Compound & Symmetry & System & experimental value & Functional & Remark & Result \\
\hline
alpha-cristobalite GeO2 & P41212 & - & GeO2 (P42/mnm): volume = 9.26 Å³/atom (diffraction) & DFT-PBEsol & - & mean atomic volume 15 Å³ per atom \\
Al2RuCo3 & Cm & lattice fixed to that of Co3NiAl2 & - & DFT-r2SCAN & - & net magnetic moment μ 0.8 μB per atom \\
Al2ZnLaSi & I4mm & - & - & PET-OMAD-S (machine-learned potential) & - & compression modulus 81 GPa \\
Hg6ZnCd5Se4Te8 & Fmm2 & +3.6% shear strain between [100] and [010] & - & SOGGA11 & - & calculated minimum direct energy gap 0.590 eV \\
CoPt4Fe5 & P4/mmm & - & - & DFT-r2SCAN & - & net magnetic moment μ 1.9 μB per atom \\
BiTi2Hf2Sb & I4mm & - & - & SevenNet-0 (machine-learned potential) & - & elastic constant C44 26.32 GPa; Poisson's ratio (Hill) 0.420 \\
Ni4Pt & I4/mmm & (100)-layered antiferromagnetic order & - & PBEsol+SOC & doubtful: a label or description may not fit the structure that was computed & mean density of states in a window of roughly ±0.4 eV centred on EF 1.827 states/eV per atom; largest on-site spin moment 0.533 μB; max. abs. orbital moment on a single atom 0.064 μB; total energy relative to the FM-initialised calculation 21.84 meV per Ni atom \\
ZnCd5S3Te3 & Cm & - & - & DFT-HSE06 & - & formation energy -0.6 eV atom⁻¹ \\
IrY6O12 & R-3 & - & - & r²SCANh & - & calculated electronic band gap 1.8 eV \\
Mn3CrZr4 & P4/mmm & lattice fixed to that of Mo4CrMn3 & - & DFT-PBEsol & - & average nearest-neighbor distance 2.558 Å; average distance from the Zr site to its 8 nearest neighbors 2.565 Å \\
BaCu6As2 & P4/mmm & - & - & optB88-vdW & - & mean density of states in a window of roughly ±0.2 eV centred on EF 0.301 states/eV per atom \\
Sn3ZrS5Te3 & P3m1 & at a pressure of 1.5 GPa & - & r²SCAN+D3(BJ) & - & relative volume variation -4.492 % \\
FeV2 & I4/mmm & - & - & PET-OMat-S (machine-learned potential) & - & elastic constant C44 85.01 GPa; Poisson's ratio (Hill) 0.327; longitudinal sound velocity vl (polycrystalline) 6.519 km s⁻¹; transverse sound velocity vt of the polycrystalline aggregate 3.306 km s⁻¹; Debye temperature from elastic constants 477.8 K \\
Co2NpGe2 & I4/mmm & - & c = 9.556 Å (ThCr2Si2 type) & DFT-PBEsol & doubtful & crystal density 10.93 g cm⁻³; average nearest-neighbor distance 2.450 Å; lattice parameter c 10.03 Å; average distance from the Co site to its 4 nearest neighbors 2.305 Å \\
scheelite-type HfGeO4 & - & biaxially strained by +1.2% in the (110) plane & - & optB88-vdW & - & calculated minimum direct energy gap 4.327 eV \\
ZnSn5Se3Te3 & P3m1 & - & - & DFT-HSE06 & - & calculated electronic band gap 0.0 eV \\